DFT results

MnP-type FeAs [Pnma], [001], [100] shear strain component = +1.2% by GGA-PBE -> magnetic moment 0.0 Bohr magnetons per atom
EuLa₂Ni₃Zn [Cmcm] by PBE+U -> maximum local spin moment 6.740 μB
rock-salt GeSe [Fm-3m] by GGA-PBEsol -> cell volume per atom 22 Å^3/atom; vs experimental value: GeSe (Pnma): volume 22.91 Å³/atom (diffraction)
Co₃PdFe₂ [P3m1] by MACE-MPA-0 (machine-learned potential) -> cell volume per atom 12 Å^3/atom